Q: What does r2SCAN give for CoNiSi₂ (space group Pmc2₁, no. 26)?
A: The density of states within about 0.2 eV of the Fermi level is 0.317 states/eV per atom.

Q: What does r2SCAN give for cubic ReO₃ (space group Pm3̄m, no. 221) (+1% uniaxial strain along [001]) (remark: doubtful)?
A: The density of states within about 0.2 eV of the Fermi level is 0.220 states/eV per atom.

Q: What does PBEsol give for TiVO₄ (space group Cmmm, no. 65)?
A: The density of states within about 0.2 eV of the Fermi level is 0.468 states/eV per atom, the spin polarisation near the Fermi level is 98.19 % and the largest spin moment on one atom is 0.909 μB.

Task: estimate the PW91 result for LaTiO₂Se (space group P4/mmm, no. 123).
Answer: density of states within about 0.2 eV of the Fermi level 0.398 states/eV per atom

Q: What does rVV10 give for rock-salt InP (space group Fm-3m)?
A: The density of states within about 0.2 eV of the Fermi level is 0.576 states/eV per atom.

Q: What does BLYP give for rutile VO₂?
A: The density of states within about 0.2 eV of the Fermi level is 0.546 states/eV per atom, the spin polarisation near the Fermi level is 99.43 % and the largest spin moment on one atom is 1.057 μB.

Q: What does r2SCAN give for ZrTi₅ (space group P6̄m2, no. 187) (at 5 GPa)?
A: The density of states within about 0.2 eV of the Fermi level is 0.838 states/eV per atom.

Task: estimate the PBE result for a 2D form of TaSnSe₄ (+2% biaxial strain in its plane).
Answer: density of states within about 0.2 eV of the Fermi level 0.455 states/eV per atom, energy relative to the unstrained cell 6.433 meV/atom and mean in-plane stress, positive in tension 1.188 N/m

Task: estimate the optB88-vdW result for MgAgZnGe (space group F4̄3m, no. 216).
Answer: density of states within about 0.2 eV of the Fermi level 0.454 states/eV per atom and mean Fermi velocity 9.869 10⁵ m/s

Q: What does PBEsol give for calcite-type FeCO₃ (+1% biaxial strain in the (11-20) plane)?
A: The density of states within about 0.2 eV of the Fermi level is 0.886 states/eV per atom, the spin polarisation near the Fermi level is -100 %, the largest spin moment on one atom is 3.371 μB, the energy relative to the unstrained cell is 0.990 meV/atom and the mean in-plane stress, positive in tension is 1.660 GPa.
As measured, unstrained FeCO3 (calcite type, R-3c) has an ordered moment of 5 μB (for Fe, neutron diffraction).

Task: estimate the vdW-DF2 result for La₂NP (space group R3̄m, no. 166) (-3% biaxial strain in the (0001) plane) (remark: doubtful).
Answer: density of states within about 0.2 eV of the Fermi level 0.111 states/eV per atom

Q: What does PBEsol give for IrPtCu (space group P3m1) (on the lattice of CoPtCu)?
A: The density of states within about 0.2 eV of the Fermi level is 1.164 states/eV per atom and the mean Fermi velocity is 3.780 10⁵ m/s.

Task: estimate the r2SCAN result for NaCl-type HoBi (remark: not the ground state).
Answer: density of states within about 0.2 eV of the Fermi level 0.668 states/eV per atom, mean Fermi velocity 1.109 10⁵ m/s, spin polarisation near the Fermi level -75.08 % and largest spin moment on one atom 3.799 μB
Measurements on HoBi (Fm-3m) find an ordered moment of 10.3 μB (for Ho, give or take 0.6, at a low temperature, by neutron diffraction, on a single crystal).

Q: What does PBEsol give for B20 NiSi (+2% uniaxial strain along [001])?
A: The density of states within about 0.2 eV of the Fermi level is 0.331 states/eV per atom, the energy relative to the unstrained cell is 1.332 meV/atom and the uniaxial stress, positive in tension is 1.786 GPa.

Q: What does PBEsol give for B2 LiMg (space group Pm-3m)?
A: The density of states within about 0.2 eV of the Fermi level is 0.410 states/eV per atom and the mean Fermi velocity is 8.940 10⁵ m/s.

Task: estimate the SCAN result for BaN₂ (space group C2/c, no. 15).
Answer: density of states within about 0.2 eV of the Fermi level 0.486 states/eV per atom

Task: estimate the AM05 result for W2Mo (space group P-3m1) (+1.5% biaxial strain in the (0001) plane).
Answer: density of states within about 0.2 eV of the Fermi level 0.500 states/eV per atom and mean Fermi velocity 7.677 10⁵ m/s

Q: What does LDA give for Mo3Co3SnGeSi2 (space group Pm)?
A: The density of states within about 0.2 eV of the Fermi level is 0.871 states/eV per atom.

Q: What does PBE+D3(BJ) give for CdI2-type TiBr₂ (space group P3̄m1, no. 164) (on the lattice of TiTe2)?
A: The density of states within about 0.2 eV of the Fermi level is 1.120 states/eV per atom, the mean Fermi velocity is 2.448 10⁵ m/s, the Drude plasma energy (mean over directions) is 3.200 eV, the Drude plasma energy (in the basal plane) is 3.897 eV, the resistivity times mean free path, ρλ (mean over directions) is 15.41 10⁻¹⁶ Ω m² and the resistivity times mean free path, ρλ (in the basal plane) is 10.45 10⁻¹⁶ Ω m².

Q: What does WC give for HfZr₃Si₄ (space group Pm, no. 6)?
A: The density of states within about 0.2 eV of the Fermi level is 0.257 states/eV per atom.

Q: What does LDA give for PtNiGeSi (space group Pm, no. 6)?
A: The density of states within about 0.2 eV of the Fermi level is 0.265 states/eV per atom.

Q: What does LAK give for AuZn₂ (space group I4/mmm, no. 139)?
A: The density of states within about 0.2 eV of the Fermi level is 0.244 states/eV per atom and the mean Fermi velocity is 12.50 10⁵ m/s.

Q: What does WC give for a 2D form of ZrSnSe₄ (-0.5% uniaxial strain along a shortest lattice vector)?
A: The density of states within about 0.2 eV of the Fermi level is 0.197 states/eV per atom.

Task: estimate the vdW-DF-cx result for IrRhAl₆ (space group P6̄m2, no. 187) (on the lattice of IrRhCu6).
Answer: density of states within about 0.2 eV of the Fermi level 0.244 states/eV per atom

Q: What does r2SCAN give for Na₂Br₃ (space group R3̄c, no. 167)?
A: The density of states within about 0.2 eV of the Fermi level is 0.952 states/eV per atom.

Task: estimate the PBEsol result for HfZr₂TiSi₄ (space group Pmm2, no. 25).
Answer: density of states within about 0.2 eV of the Fermi level 0.420 states/eV per atom

Task: estimate the r2SCAN result for ZrNbCN (space group P4/mmm, no. 123) (+1.2% biaxial strain in the (001) plane).
Answer: density of states within about 0.2 eV of the Fermi level 0.351 states/eV per atom and mean Fermi velocity 8.149 10⁵ m/s

Q: What does rSCAN give for TiRh (space group P4/mmm) (+3.6% biaxial strain in the (001) plane)?
A: The density of states within about 0.2 eV of the Fermi level is 1.253 states/eV per atom and the mean Fermi velocity is 3.645 10⁵ m/s.

Task: estimate the LDA result for LiMgPdSn-type RuFeCoSi.
Answer: density of states within about 0.2 eV of the Fermi level 0.701 states/eV per atom, mean Fermi velocity 2.440 10⁵ m/s, spin polarisation near the Fermi level -46.69 % and largest spin moment on one atom 2.627 μB

Task: estimate the LDA result for B2 TmMg (space group Pm-3m).
Answer: density of states within about 0.2 eV of the Fermi level 5.470 states/eV per atom, mean Fermi velocity 0.653 10⁵ m/s, spin polarisation near the Fermi level -85.11 % and largest spin moment on one atom 1.205 μB

Task: estimate the PBEsol result for Pd₂NiSi₆ (space group I4/mmm, no. 139).
Answer: density of states within about 0.2 eV of the Fermi level 0.331 states/eV per atom

Q: What does PBE give for Ta₃SiGe₄ (space group P4̄3m, no. 215)?
A: The density of states within about 0.2 eV of the Fermi level is 0.676 states/eV per atom.